[MACE-MPA-0+D3(BJ) (machine-learned potential)] dihydrogen monoxide (H₂O) (space group P4₂nm): volume = 6.7 Å³ per atom; vs measured: H2O (R-3): volume = 8.45 Å³/atom (diffraction)
[GLLB-SC] MgKSb (space group P4/nmm): calculated band gap = 2.82 eV
[DFT-PBE] Zn₂MgO₃ (space group Cmc2₁), +1.5% biaxial strain in the (001) plane: electron effective mass = 0.23 electron masses
[DFT-PBEsol] HfGe2SiO8 (space group Pmmm), +1.5% uniaxial strain along [001]: volume = 10.0 Å³ per atom